DFT results

formula  symmetry  method  atomic volume [Å^3/atom]  measured
Zn4Te3S  P-43m, cubic  PBE+U+D3(BJ)  26.0  -
cubic CoSe2  Pa-3  PET-OMat-S (machine-learned potential)  16.8  volume 16.76 Å³/atom (diffraction)
fluorite CdF2  Fm-3m, cubic  DFT (r2SCAN)  13.0  volume 13.03 Å³/atom (diffraction)
ZrTiSe3S  Amm2, orthorhombic  DFT (PBEsol)  23.0  -